Computed values

At the BLYP level, Na₃VSSe₃ (R3m, No. 160) (remark: doubtful: it includes the strain energy of another functional's geometry) shows an E_form of -1.09 eV atom⁻¹.

At the r2SCAN level, Cs₂InI₅ (P4/mmm, No. 123) shows an E_form of -1.37 eV atom⁻¹.

At the Stillinger-Weber (force field) level, Hg3Zn3Se4Te2 (Cm) shows a cell volume per atom of 27.2 Å3/atom.

At the PBEsol level, Zn₂Hg₃Te₅ (I-4m2, No. 119) (remark: without LO-TO splitting) shows a highest phonon wavenumber at q = 0 (without LO–TO splitting) of 179 cm-1.

According to PET-OMAD-S+D3(BJ) (machine-learned potential), alpha-tetrathiafulvalene (C₆H₄S₄) (+1.5% biaxial strain in the (001) plane) has a cell volume per atom of 12.5 Å3/atom. In experiments on unstrained C6H4S4 (P21/c), the volume is 14.38 Å³/atom (290 K, diffraction).

According to rev-vdW-DF2, LaCoGa6 (P4/mmm) has a computed bandgap energy of 0.00 eV.

At the PBEsol level, WAg (Pm-3m, No. 221) (at 9 GPa) (remark: without LO-TO splitting) shows a highest phonon wavenumber at q = 0 (without LO–TO splitting) of 173 cm-1.

According to r2SCAN, Y3CuSe6 (P-1) (+2% uniaxial strain along [001]) has a mean density of states in a window of roughly ±0.2 eV centred on EF of 0.213 states/eV per atom, an E_strain of 1.930 meV/atom and an applied uniaxial stress (σ > 0 for tension) of 1.045 GPa.